Crystal & Space group & Case & Functional & Result & experiment \\
\hline
calcium aluminum silicide (CaAl₂Si₂) & P-3m1 & - & DFT (PBE) & average DOS within approximately ±0.2 eV of the Fermi level 0.137 states/eV per atom & - \\
ZnSiN₂ & P3m1 & (0001) biaxial strain, ε = +2% & PBE+D3(BJ) & electron band mass 0.26 m0 & - \\
BaAlSiH & P3m1 & -0.8% uniaxial strain along [0001] & PET-MAD-S 1.6 (machine-learned potential) & V/N 21.0 Å³ per atom & - \\
HfPtSi & F-43m & - & vdW-DF-C09 & elastic constant C44 87.31 GPa; Hill-averaged Poisson ratio 0.328; polycrystalline longitudinal sound velocity 4.816 km s⁻¹; v_t (polycrystal) 2.439 km s⁻¹; θ_D^el 307.6 K & - \\
rutile SnO₂ & - & pressurized to 8 GPa & HSE06@PBE & calculated minimum vertical band gap 3.178 eV & SnO2 (rutile, P42/mnm) at ambient pressure: band gap = 3.5 eV \\
In & I4/mmm & +1.5% biaxial strain in the (110) plane & PBE+D4 & average DOS within approximately ±0.2 eV of the Fermi level 0.431 states/eV per atom; ⟨v_F⟩ 15.27 10⁵ m/s; direction-averaged Drude plasma frequency 10.39 eV; (ρλ)_avg over directions 7.367 10⁻¹⁶ Ω m²; average in-plane normal stress (+ tensile, − compressive) -0.152 GPa & unstrained In (I4/mmm): plasma energy = 10.9 eV (unrestricted Drude plus two-Lorentz fit) \\
platinum oxide (PtO₂) & P4₂/mnm & lattice fixed to that of SnO₂ & DFT (PBEsol) & mean nearest-neighbor separation 2.061 Å; average Pt-site bond length (6 nearest neighbors) 2.068 Å & - \\
W3Re2 & R-3m & - & SevenNet-l3i5 (machine-learned potential) & bulk modulus K 339 GPa & - \\